{"formula": "BaSrHf2O6", "sg": "R3m", "xc": "GGA-PBEsol", "volume per atom [Å^3/atom]": 14.1}
{"formula": "ZrTi3O8", "sg": "Pm", "xc": "rigid-ion Morse (force field)", "volume per atom [Å^3/atom]": 17.9}
{"formula": "WSSe", "case": "atomically thin sheet", "xc": "GGA-PBE", "remark": "doubtful", "conduction band minimum below the vacuum level [eV]": 4.11}
{"formula": "Nb5C2N3", "sg": "Immm", "case": "+1.2% isotropic strain within the (001) plane", "xc": "GGA-PBE", "volume per atom [Å^3/atom]": 11.2}
{"formula": "Sr2FeVO6", "sg": "P4/mmm", "case": "using the Ca2FeVO6 cell parameters", "xc": "GGA-PBE", "magnetization M [μ_B/atom]": 0.25}
{"formula": "Li2TaNbO6", "sg": "C2", "xc": "WC", "calculated E_gap [eV]": 3.64}
{"formula": "RuRhPtNi", "sg": "Pmmm", "xc": "GGA-PBEsol", "calculated E_gap [eV]": 0.00}
{"formula": "Ca5CdO6", "sg": "Cm", "case": "+1.5% uniaxial strain along [100], other dimensions held", "xc": "GGA-PBEsol", "remark": "doubtful", "harmonic average of the effective mass of holes over crystal directions [m0]": 2.133}
{"formula": "Al3Ga3As4Bi2", "sg": "Cm", "xc": "PET-OMAD-S+D3(BJ) (machine-learned potential)", "remark": "without LO-TO splitting", "top zone-centre optical mode [1/cm]": 354}
{"formula": "Co2B", "sg": "I4/mcm", "measured": "saturation moment per atom 0.507 μB (Al2Cu type, bulk magnetic measurements)", "xc": "GGA-PBE", "magnetization M [μ_B/atom]": 0.57}
{"formula": "TiO2", "sg": "P3121", "measured": "TiO2 (anatase, I41/amd): smallest direct gap 3.98 eV (experiment quoted from earlier work)", "xc": "GW (G0W0@PBE)", "calculated E_g (direct) [eV]": 5.686}
{"formula": "Cu4Mn4PAs3", "sg": "Amm2", "case": "+2% isotropic strain within the (001) plane", "xc": "MACE-MPA-0 (machine-learned potential)", "remark": "not the ground state", "strain energy E_s [meV per atom]": 2.477, "average in-plane stress (tensile positive) [GPa]": 1.385}